With HSEsol+SOC, we obtain for rock salt GaAs (lattice fixed to that of GaP) a bulk elastic modulus of 151 GPa. In experiments on unstrained GaAs (cubic, F-43m), the bulk modulus is 75 GPa. Calculations on Zn₄Pd₃CuBa₂ (C222) ([100] axis strained by +2%, remaining dimensions unchanged) with HSE06 yield a DOS near EF (about ±0.2 eV) of 0.368 states/eV per atom, an energy relative to the unstrained structure of 1.739 meV atom⁻¹ and a uniaxial normal stress (compression negative) of 1.251 GPa. With HSE06, we obtain for Ag₂GeSiTe₄ (C2) (remark: doubtful: a label or description may not fit the structure that was computed) a calculated VBM–CBM gap of 0.7 eV. Calculations on Hg₆S₄SeTe (P3m1) (-2% uniaxial strain parallel to [112̄0]) with PET-OMat-S (machine-learned potential) yield a V/N of 29 A^3/atom. With r²SCAN+D3(BJ), we obtain for Kr (P6₃/mmc) (1 GPa) a hole conductivity effective mass (directional harmonic mean) of 1.694 m_e. Calculations on NO2 (P-1) (at 4.5 GPa) with HSE06+D3 yield a calculated VBM–CBM gap of 3.9 eV. Calculations on BiAgRbCs (P2₁/m) with HSE06 yield a calculated VBM–CBM gap of 1.3 eV. Calculations on KAsSeTe (R3m) with MN12-SX yield a calculated minimum direct band gap of 1.848 eV. With HISS, we obtain for LuPd3B (Pm-3m) a calculated VBM–CBM gap of 0.0 eV. Calculations on bismuthinite (Bi₂S₃) with rev-vdW-DF2 yield a V/N of 25 A^3/atom. In experiments on Bi2S3 (Pnma), the volume is 25.11 Å³/atom (diffraction). Calculations on Ga₂Cu₄VSc (P4/mmm) with PBEsol (remark: not the ground state) yield a DOS near EF (about ±0.2 eV) of 0.512 states/eV per atom, a spin polarization ratio near the Fermi energy of 15.74 % and a largest atomic spin magnetic moment of 1.712 μB. Calculations on C₇H₃F₂N (P2₁/m) (1 GPa) with GW (G0W0 from PBE) yield a calculated minimum direct band gap of 5.800 eV.